{"compound": "Tl2AmP4O12", "space_group": "I-4", "method": "HSE06 hybrid DFT", "calculated Eg (direct) [eV]": 1.36}
{"compound": "C16H20O3", "space_group": "P-1", "method": "HSE06 hybrid DFT", "calculated Eg (direct) [eV]": 2.96, "calculated band gap including spin-orbit coupling [eV]": 2.86}
{"compound": "Cs2LiMnO4", "space_group": "Cmc21", "method": "HSE06 hybrid DFT", "calculated Eg (direct) [eV]": 3.75}
{"compound": "Rb3CuCl5", "space_group": "Ibam", "method": "HSE06 hybrid DFT", "calculated Eg (direct) [eV]": 2.30}
{"compound": "PbSbO2I", "space_group": "Cmcm", "method": "HSE06 hybrid DFT", "calculated Eg (direct) [eV]": 2.77, "calculated band gap including spin-orbit coupling [eV]": 2.34, "calculated direct band gap with SOC [eV]": 2.57, "experimental value": "PbSbO2I (alloy, I4/mmm): band gap = 2.48 eV (UV/Vis diffuse reflectance)"}
{"compound": "Ta3SeIBr6", "space_group": "P3m1", "method": "HSE06 hybrid DFT", "calculated Eg (direct) [eV]": 1.52, "calculated band gap including spin-orbit coupling [eV]": 1.53, "calculated direct band gap with SOC [eV]": 1.53}
{"compound": "Tl2HfF6", "space_group": "P-3m1", "method": "r2SCAN meta-GGA", "calculated Eg (direct) [eV]": 5.55, "calculated band gap including spin-orbit coupling [eV]": 5.13}
{"compound": "BaCrSe2F", "space_group": "P21/m", "method": "HSE06 hybrid DFT", "calculated Eg (direct) [eV]": 2.14}
{"compound": "Na3Sc3PuS8", "space_group": "R-3m", "method": "HSE06 hybrid DFT", "calculated Eg (direct) [eV]": 2.16}
{"compound": "CsRbTc2O8", "space_group": "R-3m", "method": "HSE06 hybrid DFT", "calculated Eg (direct) [eV]": 5.20, "calculated band gap including spin-orbit coupling [eV]": 5.07}
{"compound": "AgCu(SO4)2", "space_group": "R-3", "method": "r2SCAN+U", "calculated Eg (direct) [eV]": 0.50}
{"compound": "Li2PtS2", "space_group": "Immm", "method": "HSE06 hybrid DFT", "calculated Eg (direct) [eV]": 2.31, "calculated band gap including spin-orbit coupling [eV]": 1.71, "calculated direct band gap with SOC [eV]": 2.34}